DFT results

r2SCAN predicts that delafossite CuCrO2 has an E_f of -1.76 eV per atom. In experiments on CuCrO2 (R-3m), the formation enthalpy is -670.8 kJ/mol, or -1.738 eV/atom (delafossite 3R, powder, 298 K, third-law analysis of literature emf data with measured heat capacity).

r2SCAN+rVV10 gives monoclinic La8Ru3I2Cl2 (C2/m) an E_f of -1.04 eV per atom.